Computed values

Task: estimate the r2SCAN result for MoSbF [P-6m2].
Answer: calculated energy gap 0.0 eV

Q: What does PBEsol give for TaSi [Cmmm] (remark: doubtful: it includes the strain energy of another functional's geometry)?
A: The formation enthalpy is -0.3 eV atom⁻¹.

Task: estimate the MACE-MPA-0 (machine-learned potential) result for SnHfSiO6 [P2].
Answer: lowest q = 0 optical phonon frequency ν_opt (minus sign if imaginary) -61.73 1/cm

Task: estimate the GFN1-xTB (tight binding) result for Pt7Cu [Fm-3m].
Answer: average volume per atom 17 Å^3/atom
When Pt7Cu (Fm-3m) is measured, the volume is 14.77 Å³/atom (diffraction).

Q: What does GFN1-xTB (tight binding) give for an atomically thin sheet of WS2 (isotropic in-plane strain of +2%)?
A: The calculated lowest direct band-gap energy E_dir is 1.837 eV.

Task: estimate the r2SCAN result for B2 IrAl [Pm-3m].
Answer: average volume per atom 13 Å^3/atom

Q: What does PBE give for MoWO6 [P4mm] ((001) plane strained biaxially by -1.6%)?
A: The average volume per atom is 14 Å^3/atom.

Task: estimate the MACE-MPA-0 (machine-learned potential) result for CaMgZnN2 [P2/c] (remark: without LO-TO splitting).
Answer: highest optical phonon frequency at Γ 519 1/cm